trigonal ZrOS (P3m1) by LDA -> volume 16.0 Å3/atom [lab value: ZrOS (P213): volume 15.40 Å³/atom (diffraction)]
monoclinic SiGe5N8 (Pm) by MACE-MPA-0 (machine-learned potential) -> volume 12.3 Å3/atom
VW2 (Fmmm), +1.6% biaxial strain in the (001) plane, other dimensions held by LDA+SOC -> average DOS within approximately ±0.2 eV of the Fermi level 0.547 states/eV per atom, ⟨vF⟩ 6.081 10⁵ m/s
CaMgNH (I41md), -0.75% biaxial strain in the (100) plane by PBE -> energy relative to the unstrained structure 0.722 meV/atom, average in-plane stress (tensile positive) -1.144 GPa
rhombohedral PbSnSb2 (R3m) by PBE+D3(BJ) -> volume 40.0 Å3/atom
orthorhombic Ti2GeSi3 (Aem2), in the W2GeSi3 lattice by PBE -> average DOS within approximately ±0.4 eV of the Fermi level 0.780 states/eV per atom
cubic perovskite PbZrO3 by SCAN -> calculated bandgap energy 2.68 eV
rhombohedral Mg2TiGeO6 (R3), (10-10)-plane biaxial strain: -2.4% by GW (G0W0 from PBE) -> calculated direct gap Eg,dir 5.442 eV
cubic Ni2AgSn (Fm-3m), (111)-plane biaxial strain: +2.4% by r²SCAN -> density of states at the Fermi level 0.553 states/eV per atom, ⟨vF⟩ 6.401 10⁵ m/s, energy relative to the unstrained structure 13.46 meV/atom, average in-plane stress (tensile positive) 6.024 GPa
trigonal B2AlP2As (P3m1), ε = +2.4% along [0001], all other strain components zero by GW (G0W0 from PBE) -> calculated bandgap energy 1.16 eV
orthorhombic ScGaAlN3 (Cmmm) by PBE -> ρ_calc 5.046 g/cm³, average nearest-neighbor distance 2.079 angstrom, lattice parameter a 4.351 angstrom, unit-cell parameter b 12.81 angstrom, cell length c 4.339 angstrom
zinc-blende ZnSe (F-43m), -2.4% uniaxial strain parallel to [110] by GLLB-SC -> direction-averaged hole mass mh (harmonic mean) 0.278 mₑ [lab value: unstrained ZnSe (F-43m): hole mass 0.6 m_e (density-of-states)]